{"formula": "hexagonal yttrium gallium phosphide Y2GaP3", "sg": "P-6m2", "xc": "r2SCAN meta-GGA", "volume per atom [Å³/atom]": 21.4}
{"formula": "hexagonal Mn-Fe-Sn compound Mn3Fe3Sn2", "sg": "P-6m2", "xc": "MACE-MPA-0 (machine-learned potential)", "volume per atom [Å³/atom]": 14.4}
{"formula": "monoclinic titanium vanadium oxide Ti3VO8", "sg": "P2/m", "xc": "r2SCAN meta-GGA", "volume per atom [Å³/atom]": 10.3}
{"formula": "4H-germanium", "case": "(10-10) in-plane biaxial strain of +3%", "experiment": "unstrained Ge (Fd-3m): volume = 22.64 Å³/atom (298 K, diffraction)", "xc": "GFN1-xTB (tight binding)", "volume per atom [Å³/atom]": 25.3}
{"formula": "hexagonal Ru-Co compound Ru2Co", "sg": "P-62m", "xc": "PET-OMat-S (machine-learned potential)", "volume per atom [Å³/atom]": 12.7}
{"formula": "monoclinic HfTi3Si2Ge2", "sg": "Pm", "case": "under an applied pressure of 3 GPa", "xc": "MACE-MPA-0 (machine-learned potential)", "volume per atom [Å³/atom]": 15.7}
{"formula": "gamma-Ge3N4", "sg": "Fd-3m", "xc": "r2SCAN meta-GGA", "volume per atom [Å³/atom]": 9.9}
{"formula": "PtNi3HfSi", "sg": "P3m1", "xc": "SevenNet-l3i5 (machine-learned potential)", "volume per atom [Å³/atom]": 13.6}
{"formula": "orthorhombic indium antimonide (InSb)", "sg": "Pmmn", "experiment": "InSb (F-43m): volume = 33.85 Å³/atom (diffraction)", "xc": "MACE-MPA-0 (machine-learned potential)", "volume per atom [Å³/atom]": 28.1}
{"formula": "triclinic Na7LiB4O10", "sg": "P1", "case": "(001) in-plane biaxial strain of -2%", "xc": "SevenNet-l3i5 (machine-learned potential)", "volume per atom [Å³/atom]": 11.3}
{"formula": "CsCl-type AgLi", "sg": "Pm-3m", "experiment": "volume = 15.90 Å³/atom (diffraction)", "xc": "PET-MAD-S 1.6 (machine-learned potential)", "volume per atom [Å³/atom]": 15.6}
{"formula": "monoclinic cobalt aluminum oxide CoAl4O7", "sg": "C2/c", "xc": "PBE+U", "volume per atom [Å³/atom]": 11.7}
{"formula": "4H-ZnS", "sg": "P63mc", "case": "+1.5% biaxial strain in the (0001) plane", "experiment": "unstrained ZnS (4-layer polytype, P63mc): volume = 19.81 Å³/atom (diffraction)", "xc": "DFT (PBEsol)", "volume per atom [Å³/atom]": 19.6}
{"formula": "orthorhombic cobalt titanium ruthenium silicide Co2TiRuSi8", "sg": "Pmm2", "xc": "MACE-MPA-0 (machine-learned potential)", "volume per atom [Å³/atom]": 14.2}
{"formula": "MnZnSe2", "sg": "P3m1", "case": "-0.8% biaxial strain in the (11-20) plane", "xc": "BLYP", "volume per atom [Å³/atom]": 25.9}
{"formula": "HgZnSeTe", "sg": "R3m", "xc": "PBEsol+D3(BJ)", "volume per atom [Å³/atom]": 27.4}
{"formula": "orthorhombic scandium tantalate (ScTaO4)", "sg": "Cmmm", "case": "(001) in-plane biaxial strain of -1.6%", "xc": "DFT (PBEsol)", "volume per atom [Å³/atom]": 11.6}
{"formula": "rhombohedral indium aluminum antimonide InAlSb2", "sg": "R3m", "xc": "CHGNet 0.3.0 (machine-learned potential)", "volume per atom [Å³/atom]": 33.2}
{"formula": "trigonal tin tungsten molybdenum sulfide SnW2MoS8", "sg": "P3m1", "case": "uniaxially strained by -3% along [11-20]", "xc": "PBE+D3(BJ)", "volume per atom [Å³/atom]": 18.1}
{"formula": "tetragonal lead zinc hydride Pb2ZnH6", "sg": "I4/mmm", "xc": "DFT-LDA", "volume per atom [Å³/atom]": 10.9}
{"formula": "rhombohedral BiSbTe3", "sg": "R3m", "xc": "PBE+D3(BJ)", "volume per atom [Å³/atom]": 32.5}
{"formula": "monoclinic zinc bismuth tin oxide ZnBi2SnO6", "sg": "Cm", "xc": "DFT (PBE)", "volume per atom [Å³/atom]": 15.0}
{"formula": "orthorhombic Au-Cu-In-Sn compound Au2Cu2In3Sn", "sg": "Pmm2", "case": "(010) in-plane biaxial strain of +1%", "xc": "r2SCAN meta-GGA", "volume per atom [Å³/atom]": 19.7}
{"formula": "monoclinic Cu2H2OS", "sg": "Pm", "xc": "MACE-MPA-0 (machine-learned potential)", "volume per atom [Å³/atom]": 12.0}